Simulation summary

BeCdSn<sub>2</sub>P<sub>4</sub> (I-4, tetragonal) by MS2 -> atomic volume 22 Å3/atom
MoWPt<sub>2</sub>Pd<sub>2</sub> (Pmm2, orthorhombic) by MS1 -> mean density of states in a window of roughly ±0.4 eV centred on E<sub>F</sub> 0.543 states/eV per atom
MgTiTa<sub>2</sub>O<sub>8</sub> (C2, monoclinic), neutral Ti antisite on the Ta site (8-fold site), simulation box of 24 atoms by SCAN+rVV10 -> M<sub>tot</sub> per cell 1 μB, maximum spin magnetic moment on a single atom 0.115 μB
Cs<sub>2</sub>ScAgF<sub>6</sub> (Fm-3m, cubic) by BEEF-vdW -> atomic volume 20 Å3/atom
VBr<sub>2</sub>I (Cmcm, orthorhombic), Se at the Br position, substitution level 1/16 by rVV10 -> mean density of states in a window of roughly ±0.4 eV centred on E<sub>F</sub> 0.599 states/eV per atom, spin polarization P close to the Fermi level 92.14 %, M<sub>tot</sub> per cell 15 μB, maximum spin magnetic moment on a single atom 1.891 μB
VPd<sub>2</sub> (Immm, orthorhombic), (100) facet, 12.1 Å slab by DFT (PBEsol) -> E<sub>surf</sub> 2.4 J m⁻²
Ti3Pt (Pm-3n) by MACE-MPA-0 (machine-learned potential) -> atomic volume 16 Å3/atom; vs expt.: volume 15.91 Å³/atom (diffraction)
CdSn2S3 (Imm2), sheet, 1 layer by DFT-LDA -> ionization potential 4.7 eV
cobalt distannide (I4/mcm, tetragonal), Pd at the Co position, substitution level 1/8 by HISS -> mean density of states in a window of roughly ±0.4 eV centred on E<sub>F</sub> 0.317 states/eV per atom
ordered SnS<sub>0.5</sub>Se<sub>0.5</sub> (Pmc2<sub>1</sub>, orthorhombic), sheet, 4 layers thick by r2SCAN+rVV10 (remark: doubtful) -> E<sub>vac</sub> − E<sub>CBM</sub> 3.8 eV
PdPbF<sub>6</sub> (R-3m, rhombohedral), Cr at the Pd position, substitution level 1/4 by r2SCAN50 (remark: doubtful) -> theoretical widest gap in the density of states around E<sub>F</sub> 4.876 eV
NaYP2O7 (P21), Ge substituting for P (site 1 of 2), 1 in 8 by DFT (r2SCAN) -> theoretical widest gap in the density of states around E<sub>F</sub> 5.134 eV, theoretical electronic gap between occupied and empty levels 0.405 eV
BaTl<sub>2</sub>Cr<sub>2</sub>O<sub>8</sub> (R-3m, rhombohedral), neutral vacancy on the O sublattice (2-fold site), simulation box of 26 atoms by MGGAC -> M<sub>tot</sub> per cell 2.004 μB, maximum spin magnetic moment on a single atom 1.821 μB
V<sub>3</sub>Cu (Cmmm, orthorhombic) by DFT-LDA -> mean density of states in a window of roughly ±0.2 eV centred on E<sub>F</sub> 0.944 states/eV per atom, average Fermi velocity 3.169 10⁵ m/s
BaZrN<sub>2</sub> (P4/nmm, tetragonal) by hybrid DFT (HSE06) -> cell parameter a 4.150 Å, c-axis length 8.405 Å, ρ 5.887 g/cc, average distance from each atom to its closest neighbor 2.230 Å, minimum interatomic distance 1.985 Å; vs expt.: a = 4.161, c = 8.392 Å (powder, diffraction)
Mg<sub>3</sub>RhAl<sub>3</sub>Si<sub>2</sub> (P31m, trigonal), neutral vacancy on the Si sublattice, simulation box of 54 atoms by DFT (r2SCAN) (remark: doubtful) -> mean density of states in a window of roughly ±0.4 eV centred on E<sub>F</sub> 0.288 states/eV per atom